Compound  Space group  Case  Functional  Remark  Result  observed
ZnAl2As2Te  Cmc2_1  -  r2SCAN  -  magnetization M 0.00 μ_B/atom  -
ZnBe3Te4  P3m1  -  r²SCAN+rVV10  -  mass per unit volume 5.25 g/cm³; E_compound − E_competing phases 29 meV atom⁻¹; E_coh 3.37 eV per atom  -
D8m Cr5Si3  -  nonmagnetic calculation  r2SCAN  -  atomic volume 11.5 Å³/atom  Cr5Si3 (I4/mcm): volume = 12.18 Å³/atom (diffraction)
CaY2Be2P4ON10  Cmm2  -  r2SCAN  -  mass per unit volume 3.98 g/cm³; E_compound − E_competing phases 37 meV atom⁻¹; E_coh 5.53 eV per atom  -
yttrium oxyorthogermanate  C2/c  -  HSE06  -  atomic volume 14.9 Å³/atom  -
Rh3Pt3Sn2Bi4  P-3m1  -  r²SCAN+rVV10  -  average energy of a set of vacancies 0.72 eV  -
cesium auride  Fm-3m  (110) surface plane  r²SCAN+rVV10  -  E_surf 0.24 J/m2  -
Na2CaAl2SiO4(PO4)2  Cc  -  r2SCAN  -  ΔH_f -2.87 eV per atom  -
Ag2SiTe3  Imm2  -  r²SCAN+rVV10  -  mass per unit volume 5.78 g/cm³; E_compound − E_competing phases 38 meV atom⁻¹; E_coh 3.14 eV per atom; density of states at the Fermi level 0.13 per eV per atom  -
Y6GeTe5  P-3m1  -  HSE06  -  computed E_gap 0.00 eV  -
CsTa2O5F  P4_12_12  -  HSE06  -  computed E_g (direct) 5.62 eV  -
La2ZrO5  Pnma  (100) surface plane  r2SCAN  -  E_surf 1.01 J/m2  -
Sc3Hf4Co4Cu3Sn3Sb4  Imm2  (110) surface plane, nonmagnetic calculation  r2SCAN  -  E_surf 1.81 J/m2  -
Zr9Ga2C6  C2/m  -  r2SCAN  -  G 88 GPa; Young's modulus (Y) 214 GPa  -
CsTi5O8  P1  -  r2SCAN  -  atomic volume 13.0 Å³/atom  -
Sc3Hf3C5  C2/m  -  r2SCAN  -  G 119 GPa; Young's modulus (Y) 283 GPa  -
HgCdSO3F4  P2_1  -  HSE06+D3  -  computed E_g (direct) 3.09 eV; bandgap calculated with spin–orbit coupling (SOC) 2.71 eV; mass per unit volume 5.82 g/cm³; E_compound − E_competing phases 37 meV atom⁻¹  -
CsNiGe4As6Te18  P-3m1  -  r²SCAN+rVV10  -  mass per unit volume 4.89 g/cm³; E_compound − E_competing phases 91 meV atom⁻¹; E_coh 2.89 eV per atom; density of states at the Fermi level 0.25 per eV per atom  -
Mg2Co5SiB2  P4/mbm  (310) surface plane, nonmagnetic calculation  r2SCAN  -  E_surf 2.65 J/m2  -
Ti33Ge2Si13  F222  -  r2SCAN  -  ΔH_f -0.63 eV per atom  -
Ti6AlSnO  Pmn2_1  -  r2SCAN  -  maximum local magnetic moment 0.19 μB; magnetisation μ_0M 0.00 T; magnitude of the spin polarisation P at the Fermi energy 3 %  -
Re5B6  Cmmm  -  r2SCAN  -  magnetization M 0.00 μ_B/atom  -
Be4Se3S  P6_3mc  (21-30) surface plane  r2SCAN  -  E_surf 0.53 J/m2  -
Pb3Ta2SeS3  R3m  -  vdW-DF3-opt2  -  ΔH_f -0.76 eV per atom  -
Mg6ZnAlSbTe7  Pmn2_1  -  HSE06 with spin-orbit coupling where it matters, averaged at 300 K, over all directions  -  avg. m_h* at the HSE06 level 0.52 m₀  -
CaPt4O5  I4/m  -  r²SCAN+rVV10  -  mass per unit volume 10.69 g/cm³; E_compound − E_competing phases 682 meV atom⁻¹; E_coh 4.57 eV per atom; density of states at the Fermi level 0.43 per eV per atom  -
ZnHfN2  P3m1  -  r²SCAN+rVV10  -  mass per unit volume 9.43 g/cm³; E_compound − E_competing phases -68 meV atom⁻¹; E_coh 5.74 eV per atom  -
MgSiTe3  P-1  -  PBEsol  -  mass per unit volume 5.17 g/cm³; E_compound − E_competing phases 71 meV atom⁻¹; density of states at the Fermi level 0.71 per eV per atom  -
Ga4Al2O9  C2/m  (100) surface plane  the study of adsorption in HSE06 (starting from r²SCAN's structures)  at this coverage  E_ads(H) from HSE06 1.54 eV  -
Fe2TaN3  Cmc21  -  r2SCAN  -  G 55 GPa; Young's modulus (Y) 144 GPa  -
Na2MgSiTe4  I-4  -  HSE06  -  ΔH_f -0.72 eV per atom  -
InSiSe3  P-31m  -  HSE06  -  computed E_g (direct) 2.11 eV; bandgap calculated with spin–orbit coupling (SOC) 1.62 eV  -